Calculated properties

## Mn2AgAl (#123), ↑↓↑↓ spin stacking of (110) planes
r2SCAN results
mean density of states in a window of roughly ±0.4 eV centred on EF: 0.760 states/eV per atom
largest on-site spin moment: 3.474 Bohr magnetons

## TiSnSe4 (#74)
PBE+rVV10L results
mean density of states in a window of roughly ±0.4 eV centred on EF: 0.380 states/eV per atom

## PbZn2 (#194)
PBE results
remark: doubtful
mean density of states in a window of roughly ±0.4 eV centred on EF: 0.309 states/eV per atom

## Ge4Si5C3 (#156), under 6 GPa
PBE+D3(BJ) results
remark: doubtful
mean density of states in a window of roughly ±0.4 eV centred on EF: 0.163 states/eV per atom

## ordered Hf0.25Ti0.75Si (#11), uniaxial strain ∥ [100]: -2.25%
PBEsol results
mean density of states in a window of roughly ±0.4 eV centred on EF: 0.387 states/eV per atom

## VNbSe4 (#14), NSP calculation
PBEsol results
mean density of states in a window of roughly ±0.4 eV centred on EF: 0.795 states/eV per atom
energy relative to the ferromagnetically initialized configuration: 78.72 meV per V atom

## ordered SnS0.25Se1.75 (#156)
PBE+D3(BJ) results
remark: doubtful
mean density of states in a window of roughly ±0.4 eV centred on EF: 0.390 states/eV per atom

## Hf2VN3 (#164)
LAK results
mean density of states in a window of roughly ±0.4 eV centred on EF: 0.438 states/eV per atom

## B2 MgY (#221), starting from the Pmma phase
PBEsol results
mean density of states in a window of roughly ±0.4 eV centred on EF: 1.046 states/eV per atom
Voigt–Reuss–Hill shear modulus: 22.38 GPa
Hill-averaged Young's modulus: 57.25 GPa
elastic stiffness coefficient c11: 55.09 GPa
elastic stiffness coefficient c12: 37.02 GPa
elastic stiffness coefficient c44: 40.21 GPa
expt.: shear modulus 26.8 GPa (Voigt average from measured stiffnesses), C11 53.3 GPa, C12 36.4 GPa, C44 39 GPa

## ZrTi3Nb2N6 (P4/mmm), +1.5% uniaxial strain along [100]
LDA results
mean density of states in a window of roughly ±0.4 eV centred on EF: 0.447 states/eV per atom

## PdCrO2 (#12), -1.5% isotropic strain within the (010) plane
PBE results
mean density of states in a window of roughly ±0.4 eV centred on EF: 0.284 states/eV per atom
largest on-site spin moment: 2.620 Bohr magnetons
energy relative to the unstrained structure: 6.552 meV/atom
direction-averaged in-plane stress σip (positive for tension): -6.041 GPa
expt.: PdCrO2 (R-3m): ordered moment 2.2 μB (for Cr, at 2 K, by neutron diffraction, on a single crystal)

## CoNi3Si8 (#65), uniaxial strain ∥ [001]: +1.5%
PBE results
mean density of states in a window of roughly ±0.4 eV centred on EF: 0.218 states/eV per atom
energy relative to the unstrained structure: 1.737 meV/atom
axial stress under uniaxial loading (tensile positive): 2.746 GPa

## HfZrGe2S8 (P422)
PBEsol results
mean density of states in a window of roughly ±0.4 eV centred on EF: 0.098 states/eV per atom

## PdNi5Al6 (C2/m)
PBEsol results
mean density of states in a window of roughly ±0.4 eV centred on EF: 0.407 states/eV per atom

## HfTaN2 (#38), uniaxial strain ∥ [001]: +1%
PBEsol results
mean density of states in a window of roughly ±0.4 eV centred on EF: 0.317 states/eV per atom
energy relative to the unstrained structure: 1.666 meV/atom
axial stress under uniaxial loading (tensile positive): 4.807 GPa

## CuInSnO4 (Pmc21), at 7.5 GPa
r2SCAN results
mean density of states in a window of roughly ±0.4 eV centred on EF: 0.170 states/eV per atom

## Sr3V2O7 (#139), constrained to the Sr3Hf2O7 lattice
PBE results
mean density of states in a window of roughly ±0.4 eV centred on EF: 0.357 states/eV per atom
spin polarization ratio near the Fermi energy: 89.65 %
largest on-site spin moment: 0.977 Bohr magnetons

## Mo4SeTe7 (Pm), +1% uniaxial strain along [100]
PBE+D3(BJ) results
mean density of states in a window of roughly ±0.4 eV centred on EF: 0.380 states/eV per atom
energy relative to the unstrained structure: 0.808 meV/atom
axial stress under uniaxial loading (tensile positive): 1.167 GPa

## Ti4Cr3N7 (C2/m), on the lattice of Zr4Cr3N7
PBEsol results
mean density of states in a window of roughly ±0.4 eV centred on EF: 0.478 states/eV per atom
spin polarization ratio near the Fermi energy: 2.84 %
largest on-site spin moment: 2.700 Bohr magnetons

## Co6HfZr2Si6 (C2/m), +1.6% biaxial strain in the (001) plane, other dimensions held
PBEsol results
mean density of states in a window of roughly ±0.4 eV centred on EF: 0.611 states/eV per atom
energy relative to the unstrained structure: 9.578 meV/atom
direction-averaged in-plane stress σip (positive for tension): 7.057 GPa

## CrPtO2 (#12), +2% isotropic strain within the (010) plane
PBEsol results
remark: doubtful: the average over energy may be far from the value at the Fermi level itself, and can even change the other way
mean density of states in a window of roughly ±0.4 eV centred on EF: 0.217 states/eV per atom

## SnPt2Sb2Te6 (R3m)
PW91 results
mean density of states in a window of roughly ±0.4 eV centred on EF: 0.473 states/eV per atom

## FeB-type HfSi (Pnma)
MS2 results
mean density of states in a window of roughly ±0.4 eV centred on EF: 0.258 states/eV per atom

## Fe3Co4Ni2Si3 (#164)
r2SCAN results
remark: doubtful: the average over energy may be far from the value at the Fermi level itself, and can even change the other way
mean density of states in a window of roughly ±0.4 eV centred on EF: 0.506 states/eV per atom